First-principles data

With DFT-PBEsol, we obtain for the Ti-Zn-Ga compound Ti₅ZnGa₂ [I4/mmm] a volume of 15.4 Å³ per atom.
With DFT-PBEsol, we obtain for the Ru-Pt-Pd-Ni compound Ru₂PtPdNi₄ [Pmm2] (biaxially strained by +2% in the (010) plane) a volume of 12.5 Å³ per atom.
With PET-OMat-S (machine-learned potential), we obtain for Na2CaSiSe4 [I-42m] a volume of 27.1 Å³ per atom.
Calculations on tin(IV) oxide [Fd3̄m] (-1.2% uniaxial strain parallel to [110]) with BLYP yield a volume of 16.4 Å³ per atom. As measured, unstrained SnO2 (P42/mnm) has a volume of 11.91 Å³/atom (diffraction).